First-principles data

K₃InNb₂O₈ (space group #164) was studied in HSE06, where its calculated bandgap energy equals 5.80 eV. Within WC, TiO (space group #187) is found to have a calculated bandgap energy of 0.00 eV. GeSc2S4 (space group R3m) was studied in HSE06, where its calculated bandgap energy equals 0.86 eV. Within HSE06, Ga3AlP4 (space group R3m) is found to have a calculated bandgap energy of 2.26 eV. Experiment gives unstrained SrTe (Fm-3m) a smallest direct gap of 3.6 eV (optical spectroscopy). Within GW (G0W0@r2SCAN), SrTe (space group P63/mmc) (-2.4% uniaxial strain along [11-20]) is found to have a calculated bandgap energy of 3.08 eV. Experimentally, unstrained LaAlO3 (perovskite, R-3c) has a band gap of 5.6 eV. Within HSE06, rhombohedral LaAlO3 (space group R-3c) (+2.4% uniaxial strain along [1-100]) is found to have a calculated bandgap energy of 4.90 eV. As measured, unstrained Ca2CuO3 (Immm) has a band gap of 1.7 eV (electron spectroscopy). Ca₂CuO₃ (space group #71) (-2% uniaxial strain along [100]) was studied in HSE06, where its calculated bandgap energy equals 0.00 eV. Ga3Al2As4Sb (space group Cm) was studied in r2SCAN, where its calculated bandgap energy equals 1.21 eV. Ga₇P₃As₂Sb₂ (space group #160) (+2.4% shear strain between [11-20] and [0001]) was studied in PBEsol, where its calculated bandgap energy equals 0.00 eV. Within MN15-L, BaCaAg₂Te₂F₂ (space group #99) (at 2 GPa) is found to have a calculated bandgap energy of 1.68 eV. Measurements on CaO (Fm-3m) find a band gap of 6.9 eV (rocksalt). Within HSE06, rock-salt CaO (space group #225) is found to have a calculated bandgap energy of 5.31 eV. As measured, unstrained AlSb (F-43m) has a band gap of 1.58 eV (indirect). AlSb (space group F-43m) (+2% uniaxial strain along [110], other dimensions held) was studied in RS-DDH, where its calculated bandgap energy equals 1.53 eV. In the lab, Mg0.5Zn0.5O (alloy, P63mc) shows a band gap of 4.5 eV (film). ordered Mg₀.₅Zn₀.₅O (space group #160) (at 2 GPa) was studied in HSE06, where its calculated bandgap energy equals 3.30 eV. NiAg₂In₄ (space group #166) was studied in optB86b-vdW, where its calculated bandgap energy equals 0.00 eV. TiMo₅Al₂C₄ (space group #156) (on the lattice of TiNb5Al2C4) was studied in optB88-vdW, where its calculated bandgap energy equals 0.00 eV. Within HSE06, Ba3CdN2O (space group P4/mmm) (on the lattice of Ba3CoN2O) is found to have a calculated bandgap energy of 0.95 eV.